* AgCrS2 (R3m), +1% uniaxial strain along [0001]: DFT-r2SCAN lattice constant a 3.516 Å, unit-cell edge length c 20.56 Å, ρ_calc 5.069 g/cm^3, average distance from each atom to its closest neighbor 2.412 Å, d_min(Cr–first shell) 2.391 Å, longest Cr bond length in the first coordination shell 2.444 Å [measured: unstrained AgCrS2 (R3m): a = 3.488, c = 20.414 Å (4 K, diffraction)]
* ScTaO4 (P-4m2), at 5 GPa: DFT-PBEsol lattice constant a 3.465 Å, unit-cell edge length c 5.083 Å, ρ_calc 7.888 g/cm^3, average distance from each atom to its closest neighbor 2.011 Å, d_min(Ta–first shell) 1.977 Å, longest Ta bond length in the first coordination shell 1.977 Å